When neutral V_{Cd} (site 1 of 5) in ZnCd5S3Se3 (Pm) (24-atom simulation cell) is calculated with SG4, the calculated widest gap near the Fermi level is 0.997 eV and the calculated gap between filled and empty levels is 0.000 eV.
When Pt5Pd (P4/mmm) is calculated with r2SCAN meta-GGA, the density of states within about 0.4 eV of the Fermi level is 1.532 states/eV per atom.
When the (001) surface of Bi2SSe2 (Pnma) (film 11.2 angstroms in thickness) is calculated with r2SCAN meta-GGA, the electron affinity is 4.19 eV.
We ran GGA-PBEsol on O substituting for C (site 1 of 2) in Ti5V2C3 (R-3m) (1 in 12) (remark: doubtful: the cells may differ in a second way, such as a distortion that only some of them made, so their differences needn't come from the stated change) and found that its density of states within about 0.4 eV of the Fermi level is 0.817 states/eV per atom.
We ran DFT-LDA on a nanosheet of NbHf2Te2 (I4/mmm) (3 monolayers) and found that its work function is 4.09 eV.
When CoIr3La2Si4 (P-4m2) is calculated with HSE06 hybrid DFT, the density of states within about 0.4 eV of the Fermi level is 0.271 states/eV per atom.
We ran r2SCAN meta-GGA on Ga2Zn4CaSr5 (P3m1) and found that its volume is 28.4 Å³/atom.
When Ag4Zn4Pt (Cm) is calculated with DFT-LDA (remark: doubtful: it includes the strain energy of another functional's geometry), the energy of mixing from PtZn8 and PtAg8 in the I4/mmm structure is -43.49 meV/atom.
When Au2CaSiSe4 (I222) is calculated with SOGGA, the formation energy is -0.58 eV/atom.
When Si substituting for In in InGaSb2 (I-42d) (1 in 8) is calculated with GGA-PBEsol (remark: doubtful), the substitution energy is 1.09 eV.
We ran r2SCAN+D3(BJ) on W2Nb2S7Se (P1) and found that its lattice constant a is 3.270 Å, its lattice constant b is 5.674 Å and its lattice constant c is 12.73 Å.
We ran PET-OMAD-S (machine-learned potential) on a neutral Si vacancy (next to 4 Si, 2 Ti and 2 Zr) in ZrTiCu2Si4 (P4mm) (32-atom cell, from the pure elements) and found that its formation energy is 2.33 eV.
When neutral V_{In} (site 4 of 7) in GaIn7Se6S2 (P1) (32-atom simulation cell) is calculated with HSE06+D3(BJ), the calculated widest gap near the Fermi level is 1.228 eV and the calculated gap between filled and empty levels is 0.000 eV.
When ZnNi6Hf (P-6m2) is calculated with GGA-PBEsol, the elastic constant C13 is 135.3 GPa, the elastic constant C33 is 335.0 GPa, the elastic constant C44 is 57.75 GPa, the largest spin moment on one atom is 0.073 μB, the Poisson's ratio (Hill average) is 0.354 and the longitudinal speed of sound in a polycrystal is 5.150 km/s.
We ran HSE06 hybrid DFT on As_{Te} in Ra2TeF2 (I4/mmm) (site fraction 1/5) (remark: doubtful: the cell's symmetry or starting geometry may have kept it from a lower structure) and found that its calculated gap between filled and empty levels is 0.000 eV.
We ran HISS+SOC on a film with its surfaces parallel to the (001) planes of In2ZnSc (~7 Å slab cut parallel to {0001} of the hexagonal parent structure, with Mg occupying the outermost In sites) and found that its density of states within about 0.2 eV of the Fermi level is 0.512 states/eV per atom.
We ran r2SCAN meta-GGA on neutral V_{H} in PtSrH4 (Immm) (36-atom supercell, elemental reference states) and found that its formation energy is 1.37 eV.
We ran HSE06 hybrid DFT on the (110) surface of Al4Co5W (P4/mmm) (film 5.9 angstroms in thickness) and found that its density of states within about 0.2 eV of the Fermi level is 0.392 states/eV per atom.
When Al5CoRh4 (P4/mmm) is calculated with HSE06 hybrid DFT, the density of states within about 0.2 eV of the Fermi level is 0.195 states/eV per atom, the spin polarisation near the Fermi level is 46.38 % and the largest spin moment on one atom is 1.285 μB.
We ran GGA-PBEsol on Zn3Au4Y (R-3m) and found that its volume is 17.5 Å³/atom.
We ran DD-RSH-CAM on neutral V_{Se} (site 1 of 3) in CdSe (R3m) (24-atom simulation cell) and found that its calculated widest gap near the Fermi level is 2.261 eV and its calculated gap between filled and empty levels is 2.261 eV. Measurements on undoped CdSe (wurtzite, P63mc) find a band gap of 1.75 eV (298 K).
When the (010) surface of ZnSr2GeN (P2_1/m) (film 5.6 angstroms in thickness) is calculated with GGA-PBEsol, the work function is 2.64 eV.
When the (0001) surface of La2O3 (R-3c) (film 10.3 angstroms in thickness) is calculated with r2SCAN meta-GGA, the surface energy is 1.06 J/m2.
When the (10-10) surface of SiO2 (R32) (film 4.6 angstroms in thickness) is calculated with HSE06@PBE, the ionization potential is 8.45 eV. As measured, SiO2 (amorphous) has an ionisation energy of 9.4 eV.
We ran GGA-PBEsol on neutral Mg_{Pd} (site 1 of 4) in AuPd9Mg2 (P4/mmm) (24-atom simulation cell) and found that its density of states within about 0.4 eV of the Fermi level is 0.772 states/eV per atom.
We ran r2SCAN meta-GGA on Ni_{Al} in Al2Ru (I4/mmm) (site fraction 1/18) (remark: doubtful) and found that its substitution energy is 1.32 eV.
When Ga3Pt4La2Si (P-4m2) is calculated with r2SCAN meta-GGA, the lattice constant a is 4.346 Å and the lattice constant c is 10.17 Å.
When a nanosheet of Mo2S2SeTe (C2/m) (1L) is calculated with HSE06+D3, the cleavage energy is 0.34 J/m2.
When TcKRb2O4 (I-4) is calculated with SevenNet-l3i5 (machine-learned potential), the volume is 21.4 Å³/atom.
When Zn5Cu4Pd (P4/mmm) is calculated with SOGGA (remark: doubtful: it includes the strain energy of another functional's geometry), the formation energy is -0.19 eV/atom.
When a film with its surfaces parallel to the (110) planes of Al3Rh2Nb (~8 Å thick, indexed on the ordered crystal's axes, outermost Al replaced by Ti) is calculated with GGA-PBEsol, the mean distance to the nearest neighbour is 2.563 Å, the height between the outermost atoms is 6.648 Å and the distance from a replaced site to the nearest atom of the rest of the film is 2.560 Å.
When SnGe7 (P-4m2) is calculated with HSE06 hybrid DFT, the calculated widest gap near the Fermi level is 0.338 eV and the calculated gap between filled and empty levels is 0.338 eV. In experiments on SnGe7 (alloy, Fd-3m), the band gap is 0.44 eV (film, 295 K, micro-photoluminescence peak of the direct band-edge emission).